First-principles data

Bi3 Ca2 Pt1 (R32, no. 155); PBEsol; polycrystalline transverse sound velocity 1.167 km/s; Debye temperature Θ$_D$ from the average sound velocity 128.8 K
Cu1 La2 Li1 Zn4 (Amm2, no. 38); PBEsol; ΔE$_f$ -0.23 eV atom⁻¹
Cu3 S4 Sb1 (P$\bar{4}$3m, no. 215), ε_[111] = -2.4%, uniaxial; PBEsol (remark: without LO-TO splitting); highest-frequency Γ mode without LO–TO splitting 316 cm-1 [experimental value: Cu3 S4 Sb1 (I-42m): highest zone-centre phonon = 344 cm⁻¹ (film, Raman)]
Ba5 Bi2 O1 S1 (P4/mmm, no. 123); PBEsol+D3(BJ) (remark: doubtful: it includes the strain energy of another functional's geometry); ΔE$_f$ -1.59 eV atom⁻¹
Ag3 Ni1 (Pmmm, no. 47); BLYP; DOS within ~0.2 eV of E$_F$ 0.469 states/eV per atom; average band velocity magnitude at E$_F$ 5.277 10⁵ m/s
YScGaN3 (P3m1), +1% uniaxial strain along [1-100]; LDA; volume 11.4 A^3/atom
Ti2Ru4NiAl3 (P4mm); r²SCAN+rVV10; ΔE$_f$ -0.77 eV atom⁻¹
CdI2-type SiS$_2$ (P$\bar{3}$m1, no. 164); PBEsol+D3 (remark: without LO-TO splitting); highest-frequency Γ mode without LO–TO splitting 575 cm-1 [experimental value: SiS2 (bulk chain structure of edge-sharing tetrahedra, Ibam): highest zone-centre phonon = 630 cm⁻¹ (Raman)]